{"formula": "zinc-blende MnN", "sg": "F-43m", "xc": "DFT (PBEsol)", "bulk modulus K [GPa]": 297, "experimental value": "MnN (I4/mmm): bulk modulus = 173 GPa (powder, X-ray diffraction in a diamond anvil cell)"}
{"formula": "monoclinic HgCd2S3", "sg": "Cc, No. 9", "xc": "DFT (PBEsol)", "bulk modulus K [GPa]": 61}
{"formula": "monoclinic PtVHfS6", "sg": "Cm, No. 8", "xc": "rVV10", "bulk modulus K [GPa]": 42}
{"formula": "orthorhombic GaCu2YCa", "sg": "Imm2, No. 44", "xc": "DFT (PBEsol)", "bulk modulus K [GPa]": 73}